Calculated properties

[HSEsol] Ca2WO5 (C2): calculated smallest direct gap = 5.329 eV
[HSE06] Y5SbBi4 (I4/m), (1 0 0) surface, film thickness 9.8 Å: calculated smallest direct gap = 0.609 eV
[HISS] KCN6O2 (P-1), (0 1 0) surface, film thickness 12.1 Å: calculated smallest direct gap = 5.246 eV
[r2SCAN] SrSnF6 (Fm-3m): calculated smallest direct gap = 6.703 eV
[HSE06] AlBN2 (R3m), (11-20) surface, film thickness 4.3 Å: calculated smallest direct gap = 2.340 eV
[r2SCAN] Mg2SiO4 (Fddd): calculated smallest direct gap = 5.154 eV [experimental value: Mg2SiO4 (Pnma): optical gap = 8.4 eV (optical absorption and reflectivity)]
[HISS] Ca4ZnO5 (I4), (1 1 0) surface, film thickness 10.4 Å: calculated smallest direct gap = 3.919 eV
[HSE12s] At (Cmce), 2D form, number of layers: 4: calculated smallest direct gap = 1.601 eV
[HISS] GeP (R-3m), sheet, 3 layers: calculated smallest direct gap = 2.434 eV [experimental value: bulk GeP (C2/m): band gap = 0.9 eV]
[HSE06+D3(BJ)] Sb4S2SeTe3 (Cm), 2D form, number of layers: 2: calculated smallest direct gap = 0.494 eV
[HISS] SrMg2As2 (P-3m1), (10-11) surface, 6.8 Å film: calculated smallest direct gap = 2.470 eV
[LDA] Cs2CeCl6 (Fm-3m): calculated smallest direct gap = 1.841 eV
[optB86b-vdW] defect wurtzite HC2N3: calculated smallest direct gap = 4.880 eV
[r2SCAN] SrLaCuSe3 (P2_1/m), (0 1 0) surface, film thickness 8.2 Å: calculated smallest direct gap = 1.835 eV
[HSE06] BaAgSb (I4_1md), (1 0 0) surface, film thickness 4.7 Å: calculated smallest direct gap = 1.119 eV
[HISS+SOC] SrLaAgSe3 (P21/m), (100) surface, 7.6 Å film: calculated smallest direct gap = 2.306 eV
[optB88-vdW] Y2SSeH2 (P-3m1), (11-20) surface, film thickness 5.6 Å: calculated smallest direct gap = 1.710 eV
[PBEsol] Sc3GaAlN5 (Imm2), (0 1 0) surface, film thickness 4.4 Å: calculated smallest direct gap = 1.111 eV
[r2SCAN] GaAlB2P4 (Cm), (0 1 0) surface, film thickness 7.0 Å: calculated smallest direct gap = 1.198 eV
[HSE06+D3(BJ)] HfSeTe (Pm), sheet, 1 layer (remark: doubtful): calculated smallest direct gap = 0.341 eV
[HSE06] AgCuAl2Te4 (I-42m): calculated smallest direct gap = 1.482 eV, harmonic average of the effective mass of holes over crystal directions = 0.297 m_0
[r2SCAN] Mg2CdZn2Se5 (Imm2): calculated smallest direct gap = 1.974 eV
[HISS] BaInTaO5, film with its surfaces parallel to the (110) planes, film thickness ~11 Å, plane indexed on the ordered lattice, Ca replacing the outermost Ba atoms: calculated smallest direct gap = 5.131 eV
[HSE03] BaSnNb2O8 (C2/m), (1 0 0) surface, film thickness 4.5 Å: calculated smallest direct gap = 3.059 eV